Simulation summary

PBEsol gives tetragonal O5 V2 (space group I4/mmm, No. 139) (at 4 gigapascals) a volume of 14.8 Å³/atom. As measured, O5 V2 (Pmmn) at ambient pressure has a volume of 12.65 Å³/atom (diffraction).
PET-OMat-S (machine-learned potential) predicts that tetragonal Ca1 Sr1 Te2 (space group P4/mmm, No. 123) has a volume of 35.5 Å³/atom.